Calculated properties

Calculations on Zn3MgSe2Te2 in No. 6 (keeping the CdZn3Se2Te2 lattice) with PBEsol yield a calculated direct gap E_g,dir of 0.852 eV.
Calculations on Na2InRhCl6 in R3 (on the lattice of Na2LiRhCl6) with PBEsol (remark: without LO-TO splitting) yield an ω_max(Γ) of 258 cm^-1.
Calculations on AlIn2Sc4N7 in No. 160 with PBEsol yield a static dielectric constant ε_0 of 41.
With PBEsol, we obtain for Bi2Sc6SbS3 in No. 12 an average DOS within approximately ±0.4 eV of the Fermi level of 0.537 states/eV per atom, a Hill shear modulus of 44.09 GPa, a Young's modulus E in the Hill approximation of 112.8 GPa, a highest Gamma-point phonon wavenumber of the calculated cell of 313.5 cm^-1, an energy of mixing ΔE_mix (reference states: Sc2BiS and Sc2SbS, both in space group R-3m) of 1.969 meV per atom and a Poisson's ratio from the Hill-averaged bulk and shear moduli of 0.279.
Calculations on Sb2AsS2 in No. 12 (under 1 GPa pressure) with r2SCAN+D3(BJ) yield a cell volume per atom of 24 Å3/atom. Measurements on Sb2AsS2 (C2/m) at ambient pressure find a volume of 24.04 Å³/atom (diffraction).
With LDA, we obtain for KCl3 in No. 166 a highest Gamma-point phonon wavenumber of the calculated cell of 284.0 cm^-1.
With HSE06, we obtain for Cd3ZnHg2Se6 in No. 1 a highest Gamma-point phonon wavenumber of the calculated cell of 195.7 cm^-1 and an energy of mixing ΔE_mix (reference states: HgZn2Se3 and HgCd2Se3, both in space group Cc) of 3.912 meV per atom.
Calculations on In2CuAgSe2Te2 in No. 5 with r2SCAN+D4+SOC yield a cell volume per atom of 29 Å3/atom.
With r2SCAN, we obtain for CdZn3SeTeS2 in Amm2 a cell volume per atom of 24 Å3/atom.
Calculations on Nb2Ca3O8 in No. 166 with DD-RSH-CAM yield a calculated VBM–CBM gap of 7.4 eV.
With PET-OMat-S (machine-learned potential), we obtain for WYB4 in No. 191 a stiffness matrix element C44 of 214.3 GPa, a Poisson's ratio from the Hill-averaged bulk and shear moduli of 0.190, a polycrystalline longitudinal sound velocity of 7.521 km/s, a polycrystalline shear wave velocity of 4.653 km/s and a θ_D from the mean sound velocity of 706.5 K.
With MACE-MPA-0+D3(BJ) (machine-learned potential), we obtain for RuLaBa2O6 in No. 2 (remark: not the ground state) a wavenumber of the lowest-lying optical phonon at the Brillouin zone centre (negative if imaginary) of 41.31 cm^-1.
With PBE0, we obtain for Pb5S4Te in No. 166 (under biaxial strain of -2% in the (11-20) plane) a calculated VBM–CBM gap of 1.2 eV.
With PET-OMat-S (machine-learned potential), we obtain for ZrTi2Co6Ge3 in Immm a Hill shear modulus of 70.95 GPa, a Young's modulus E in the Hill approximation of 186.9 GPa, a highest Gamma-point phonon wavenumber of the calculated cell of 266.6 cm^-1, an energy of mixing ΔE_mix (reference states: TiCo2Ge and ZrCo2Ge, both in space group Fm-3m) of 8.108 meV per atom, a Poisson's ratio from the Hill-averaged bulk and shear moduli of 0.317 and a polycrystalline longitudinal sound velocity of 5.721 km/s.
With MACE-MPA-0 (machine-learned potential), we obtain for Ba2Ag2SO3 in Fmmm a bulk elastic modulus of 67 GPa.
With HSE06, we obtain for Sn2BaS3 in No. 139 (remark: doubtful: the k-mesh, or the interpolation on it, may be too coarse) an optical absorption threshold at 10 per micron of 1.593 eV.
Calculations on B3P2Sb in No. 156 with PBEsol yield a bulk elastic modulus of 139 GPa.
With MACE-MPA-0 (machine-learned potential), we obtain for AuNiRhTa in No. 119 a formation enthalpy of -0.3 eV per atom.
Calculations on BiMg4SbAs2O12 in No. 38 with r2SCAN yield a highest Gamma-point phonon wavenumber of the calculated cell of 959.1 cm^-1.
Calculations on WTa2CN2 in No. 6 with PBEsol yield a polycrystalline longitudinal sound velocity of 6.298 km/s, a polycrystalline shear wave velocity of 3.560 km/s and a θ_D from the mean sound velocity of 527.7 K.
Calculations on cubic InN (uniaxially strained by +1.2% along [111]) with PBEsol yield a cell volume per atom of 16 Å3/atom. Experimentally, unstrained InN (P63mc) has a volume of 15.39 Å³/atom (diffraction).
Calculations on PdSrH6 in No. 166 (uniaxially strained by -0.75% along [0001]) with r2SCAN yield a wavenumber of the lowest-lying optical phonon at the Brillouin zone centre (negative if imaginary) of 89.19 cm^-1, an average electronic part of the relative permittivity of 4.851, a directionally averaged long-wavelength refractive index of 2.202 and a signed birefringence (n_ε − n_ω) of 0.054.
With RPA@PBEsol, we obtain for Fe2Nb in No. 139 (remark: doubtful: it includes the strain energy of another functional's geometry) a formation enthalpy of 0.0 eV per atom. Measurements on Fe2Nb (P63/mmc) find a formation enthalpy of -11.1 kcal/mol (298 K).
Calculations on In6Si5 in No. 167 with PBEsol yield a bulk elastic modulus of 62 GPa.
Calculations on W2TiC2 in No. 71 with OFR2 yield a formation enthalpy of -0.4 eV per atom.
With SevenNet-l3i5 (machine-learned potential), we obtain for In2PSb in No. 8 a formation enthalpy of -0.2 eV per atom.
With HISS, we obtain for Sn5Mg in No. 155 an average DOS within approximately ±0.2 eV of the Fermi level of 0.518 states/eV per atom.
Calculations on CuGdO2 in No. 194 (under 3 GPa pressure) with r2SCAN yield a cell volume per atom of 16 Å3/atom.
Calculations on K2TeBr3Cl3 in No. 8 with HSE12 yield a cell volume per atom of 34 Å3/atom.
With r2SCAN+D3(BJ)-ATM, we obtain for Ga2CuTi2Zr in No. 139 an average DOS within approximately ±0.4 eV of the Fermi level of 0.742 states/eV per atom.
Calculations on SnMnSr2O6 in No. 87 (under biaxial strain of +1.2% in the (001) plane) with PBEsol yield a net magnetization of 0.3 μB per atom.
Calculations on MoCu2 in I4/mmm with r2SCAN yield a D_calc of 9.600 g cm⁻³, a nearest-neighbor distance averaged over all atoms of 2.548 Å, an a of 2.622 Å, a lattice parameter c of 11.23 Å and a mean distance between the molybdenum site and the 12 closest atoms of 2.672 Å.